Calculated properties

At the r²SCAN level, the magnesium copper gallium selenide Mg₂CuGaSe₄ (No. 121) shows a bulk elastic modulus of 58 GPa.
At the HSE level, Ag₃AuSn₂ intermetallic (No. 164) (using the Pd₃AuSn₂ cell parameters) shows an average DOS within approximately ±0.2 eV of the Fermi level of 0.284 states/eV per atom.
At the rVV10 level, SrRu2O6 (P-31m) (remark: without LO-TO splitting) shows a top zone-centre optical mode of 631 1/cm. Measurements on it find a highest zone-centre phonon of 632.5 cm⁻¹ (layered hexagonal, Ru honeycomb, powder, 300 K, polarized Raman).
At the DD-r2SCANH level, LiNbO3-type magnesium titanium trioxide ((101̄0) in-plane biaxial strain of +2%, no out-of-plane cell relaxation) shows a calculated band gap of 5.82 eV. As measured, unstrained MgTiO3 (R-3) has a band gap of 3.7 eV (298 K).
According to HSE, iron pyrite (ferrous disulfide) (under 15 GPa pressure) has a calculated band gap of 2.08 eV.
According to rMS-RPBEl, NiAs-type TiAs (P63/mmc) (+4.5% shear strain between [11-20] and [1-100]) has an average DOS within approximately ±0.2 eV of the Fermi level of 0.754 states/eV per atom, a mean carrier speed at the Fermi energy of 3.168 10⁵ m/s, a strain energy E_s of 5.757 meV per atom and a shear stress τ of 2.304 GPa.
At the rev-vdW-DF2 level, Ru5Pt (P-6m2) shows an enthalpy of formation of 0.01 eV/atom.
At the r2SCAN+D3(BJ) level, N1 O2 Ta1 Zn1 (No. 140) shows an atomic volume of 11.3 Å^3/atom.
At the r²SCAN level, As1 Ga2 Sb1 (No. 25) (using the Al₂AsSb cell parameters) shows a ⟨d_NN⟩ of 2.526 Å and an average distance from the Ga site to its 4 nearest neighbors of 2.569 Å.
At the LDA level, the lutetium zirconium germanide LuZrGe (No. 129) (using the ScZrGe cell parameters) shows an average DOS within approximately ±0.2 eV of the Fermi level of 0.753 states/eV per atom.
According to GGA-PBEsol, Al7P2Sb5 (R3m) has a θ_D^el of 319.8 K.
According to AM05+SOC, BaPtZnAl2 (I4mm) (remark: doubtful: it includes the strain energy of another functional's geometry) has an enthalpy of formation of -0.50 eV/atom.
At the r²SCAN level, the lutetium tungsten oxide LuWO₄ (No. 13) ((010) in-plane biaxial strain of +2.4%, no out-of-plane cell relaxation) shows a frequency of the lowest Γ-point optical mode (negative values denote imaginary frequencies) of 68.97 1/cm.
According to BEEF-vdW, VNb intermetallic (No. 227) has an atomic volume of 15.9 Å^3/atom.
According to r2SCAN+rVV10, GeAlGaO4 (Cc) has a reciprocal of the direction-averaged inverse hole effective mass of 1.989 m_0 and an energy of mixing ΔE_mix (reference states: GeGa₂O₄ and GeAl₂O₄, both in space group Ama2) of 2.709 meV per atom.
According to r²SCAN, Au5InF8 (I-4m2) has an atomic volume of 14.6 Å^3/atom.